Computed values

GGA-PBEsol predicts that a neutral Sb vacancy in AlSb [F-43m] (32-atom cell) (remark: doubtful) has a total magnetic moment per cell of 0.332 μB and a highest spin magnetic moment among all atomic sites of 0.014 μB.

HSE03 gives a substitutional carbon impurity at the nitrogen site (site 2 of 4) in ordered Ba0.5Ca1.5ZnN2 [Amm2, #38] (on 1 of 12 sublattice sites) a computed widest gap in the density of states around EF of 0.643 eV, a computed gap between the highest occupied and lowest unoccupied levels of 0.000 eV, a total magnetic moment per cell of 1 μB and a highest spin magnetic moment among all atomic sites of 0.195 μB.

GGA-PBE gives Br substituting for S in a sheet of WS2 (1 in 24) a cell parameter a of 3.195 Å, a vertical distance between the top and bottom atoms of 3.457 Å, an average distance from the dopant site to its 3 nearest neighbors of 2.669 Å and a ΔA_atom/A_atom of 0.559 %.

HSE06@PBE predicts that Na6SbPS8 [P-4, #81] has a computed bandgap energy of 2.84 eV.

GGA-PBEsol gives the (101) surface of TiNiSi4 [P4/mmm] (9.5 Å film) a vacuum work function of 5.02 eV.

MACE-MPA-0 (machine-learned potential) predicts that YTaO4 [P21/c] has an enthalpy of formation of -3.37 eV atom⁻¹. As measured, YTaO4 (M' monoclinic, P2/c) has a formation enthalpy of -2067 kJ/mol (powder, 298 K, oxide melt solution calorimetry with literature oxide enthalpies).

GGA-PBE predicts that a substitutional oxygen impurity at the nitrogen site (site 2 of 2) in beta-germanium nitride (on 1 of 16 sublattice sites) has a computed widest gap in the density of states around EF of 1.510 eV and a computed gap between the highest occupied and lowest unoccupied levels of 0.000 eV.

HSE predicts that the B1 strontium oxide (110) surface (3.6 Å thick film) has a computed min. direct gap of 2.802 eV. In experiments on SrO (Fm-3m), the smallest direct gap is 5.79 eV (at X, at an unstated temperature, by optical measurements, on a single crystal).

DFT-LDA gives GeSb2SeTe3 [R3m] an enthalpy of formation of -0.15 eV atom⁻¹.

GGA-PBEsol predicts that KNaTaNbO6 [Pmmm] has an average distance d_avg from Na to the 12 nearest atoms of 2.798 Å.

PBE+D3(BJ) predicts that a substitutional vanadium impurity at the molybdenum site in TaMoS2Se2 [P-6m2, #187] (on 1 of 4 sublattice sites) (remark: doubtful) has a density of states N(E) averaged over approximately EF ± 0.4 eV of 0.508 states/eV per atom.

r²SCAN predicts that a neutral native antimony interstitial in BiSb3Te6 [Cm, #8] (30-atom supercell, referenced to the pure elements) (remark: doubtful: it includes the strain energy of another functional's geometry) has an energy of formation of 2.17 eV.

GGA-PBE gives a neutral Si vacancy (site 1 of 6) in Ge2Si3 [Imm2] (30-atom cell) an avg. 1NN radial relaxation around the defect (+ outward, − inward) of -0.168 Å and a maximum change in position of a host atom of 0.233 Å.

GGA-PBEsol gives the ordered In0.5Ga0.5P (11-20) surface [P3m1, #156] (10.0 Å thick film) an electron affinity χ of 3.96 eV.

HSE06@PBE predicts that a two-dimensional crystal of InGa5Se4S2 [Cm, #8] (1L nanosheet) (remark: doubtful) has an electron affinity χ of 3.57 eV.

r²SCAN gives the face-centered cubic lithium metal (110) surface (7.6 Å thick film) a γ_surf of 0.53 J/m2.